First-principles data

[MACE-MPA-0 (machine-learned potential)] Zn₃Tl₂N₂Te in P6/mmm: formation enthalpy = 0.1 eV per atom
[rVV10] ordered Ti₀.₂₅Hf₀.₇₅SeTe in P3m1 (remark: doubtful: it includes the strain energy of another functional's geometry): formation enthalpy = -1.0 eV per atom
[PBE] VTiO₄ in Pc (remark: doubtful: it includes the strain energy of another functional's geometry): formation enthalpy = -2.6 eV per atom
[r2SCAN] Yb₂SO in P4/mmm: formation enthalpy = -2.6 eV per atom
[optB88-vdW] TiNbN2 in P4/mmm: formation enthalpy = -1.5 eV per atom
[PBE+U] Ga₅Ni₁₂Eu₂ in R-3m: formation enthalpy = -0.2 eV per atom
[LDA] CoCuLaGe₂ in I-4m2 (remark: doubtful: it includes the strain energy of another functional's geometry): formation enthalpy = -0.5 eV per atom
[MACE-MPA-0 (machine-learned potential)] SnZnCu₂S₄ in I-42m: formation enthalpy = -0.5 eV per atom; vs lab value: SnZnCu2S4 (I-4): formation enthalpy = -467.6 kJ/mol
[PBEsol] B₅Sb₃As₂ in Imm2: formation enthalpy = 0.3 eV per atom
[PBEsol] MgAs₂O₆ in P4₂/mnm: formation enthalpy = -1.6 eV per atom
[SevenNet-l3i5 (machine-learned potential)] ordered Hg₀.₅Zn₀.₅SnO₂ in P4/nmm (remark: doubtful: it includes the strain energy of another functional's geometry): formation enthalpy = -0.9 eV per atom
[PET-MAD-S 1.6 (machine-learned potential)] Al2B2As3P in P-6m2 (remark: doubtful: it includes the strain energy of another functional's geometry): formation enthalpy = 0.4 eV per atom
[LDA] Mo₅Ge₃ in I4/mcm: formation enthalpy = -0.2 eV per atom
[MACE-MPA-0 (machine-learned potential)] AlGaO₃ in R3: formation enthalpy = -2.5 eV per atom
[PBE] monoclinic HfO₂ in P2₁/c (remark: doubtful: it includes the strain energy of another functional's geometry): formation enthalpy = -3.5 eV per atom; vs lab value: formation enthalpy = -3.845 eV/atom (monoclinic, 298 K)
[r2SCAN] SnTiPb₂O₆ in P4mm (remark: doubtful: it includes the strain energy of another functional's geometry): formation enthalpy = -2.1 eV per atom